{"formula": "MgBiO3", "sg": "R-3", "case": "biaxially strained by -2% in the (10-10) plane", "xc": "HISS", "calculated smallest direct gap [eV]": 3.345, "strain energy Es [meV/atom]": 9.161, "mean in-plane stress σ∥ (positive = tensile) [GPa]": -5.687}
{"formula": "Cu2InGaSe4", "sg": "I-42m", "case": "fixed Cu2InGaS4 cell", "xc": "r2SCAN", "calculated smallest direct gap [eV]": 0.679}
{"formula": "MgZn2SSe2", "sg": "I-4m2", "case": "+1% biaxial strain in the (100) plane", "xc": "PET-OMAD-S (machine-learned potential)", "Tr(κL)/3 at 300 K [W/(m·K)]": 11.67, "lattice thermal conductivity perpendicular to the c axis at 300 K [W/(m·K)]": 13.43, "direction-averaged lattice contribution to the thermal conductivity at 300 K with every element isotopically pure [W/(m·K)]": 12.16}
{"formula": "ScAl2N3", "sg": "Imm2", "xc": "mTASK", "electron effective mass [m_0]": 0.53}
{"formula": "TiNbNi2Zn2", "sg": "P-3m1", "case": "at 10 GPa", "xc": "HSE06", "mean atomic volume [Å^3/atom]": 13}
{"formula": "KAu3S2", "sg": "P-3m1", "xc": "MS1", "calculated band gap [eV]": 1.4}
{"formula": "ordered In0.25Al0.75P", "sg": "P-43m", "xc": "DD-RSH-CAM", "calculated smallest direct gap [eV]": 2.432}
{"formula": "ScGaAlN3", "sg": "P3m1", "xc": "OFR2", "electron effective mass [m_0]": 0.49}
{"formula": "WPdPt", "sg": "Cmcm", "case": "biaxially strained by +2.4% in the (100) plane", "xc": "HSEsol", "mean atomic volume [Å^3/atom]": 15}
{"formula": "hexagonal gallium nitride", "case": "+2.25% [11-20]/[1-100] shear strain", "xc": "r2SCAN", "remark": "without LO-TO splitting", "maximum zone-center phonon frequency (no LO-TO splitting) [cm⁻¹]": 697, "observed": "unstrained GaN (P63mc): highest zone-centre phonon 692 cm⁻¹ (300 K, inelastic x-ray scattering)"}
{"formula": "LiBaScAs2", "sg": "I-4m2", "case": "on the lattice of LiBaScP2", "xc": "MS2", "calculated smallest direct gap [eV]": 1.026}
{"formula": "K2NaLiZn2O4", "sg": "Cm", "xc": "r2SCAN", "minimum optical phonon frequency ω_min at the Γ point (imaginary modes negative) [cm⁻¹]": 79.19, "mean high-frequency relative permittivity": 3.179, "static refractive index n(0) averaged over directions": 1.783}
{"formula": "MgYScIn", "sg": "F-43m", "xc": "AM05", "formation enthalpy [eV/atom]": -0.3}
{"formula": "MgCdZn2O4", "sg": "Cmmm", "xc": "HSE06", "mean atomic volume [Å^3/atom]": 11}
{"formula": "MgCd4S2Te3", "sg": "R3m", "xc": "PET-MAD-S 1.6 (machine-learned potential)", "minimum optical phonon frequency ω_min at the Γ point (imaginary modes negative) [cm⁻¹]": 22.60, "Tr(κL)/3 at 300 K [W/(m·K)]": 2.844, "lattice thermal conductivity perpendicular to the c axis at 300 K [W/(m·K)]": 3.105, "direction-averaged lattice contribution to the thermal conductivity at 300 K with every element isotopically pure [W/(m·K)]": 2.880}
{"formula": "nickel monoboride (NiB)", "sg": "Pnma", "xc": "HISS", "near-Fermi-level density of states (DOS, window half-width ≈ 0.2 eV) [states/eV per atom]": 0.237}
{"formula": "Cd6PtAg", "sg": "Amm2", "xc": "r2SCAN+D3(BJ)", "mean atomic volume [Å^3/atom]": 20}
{"formula": "KZnP", "sg": "P4/nmm", "xc": "LDA", "calculated band gap [eV]": 0.2}
{"formula": "lithium niobate-type magnesium titanate", "case": "+1% strain applied along the [11-20] axis", "xc": "r2SCAN", "mean atomic volume [Å^3/atom]": 10, "observed": "unstrained MgTiO3 (R-3): volume 10.25 Å³/atom (diffraction)"}
{"formula": "chalcopyrite CuGaS2", "sg": "I-42d", "xc": "LDA", "formation enthalpy [eV/atom]": -0.7}
{"formula": "ordered Ga0.5Al0.5Te", "sg": "Pnma", "xc": "PBEsol", "hole effective mass (harmonic mean over directions) [m_0]": 0.945, "Voigt–Reuss–Hill shear modulus [GPa]": 19.82, "E_VRH [GPa]": 49.34, "isotropic Poisson ratio (VRH)": 0.244, "isotropic aggregate VP [km/s]": 3.366}
{"formula": "SrMg2H6", "sg": "P-31m", "case": "biaxially strained by -0.75% in the (11-20) plane", "xc": "optPBE-vdW", "mean atomic volume [Å^3/atom]": 13}
{"formula": "Ti4NiAg", "sg": "P4/mmm", "xc": "MACE-MPA-0 (machine-learned potential)", "mean atomic volume [Å^3/atom]": 16}
{"formula": "CaIn2S3O", "sg": "Cm", "xc": "r2SCAN", "static dielectric constant κ": 15}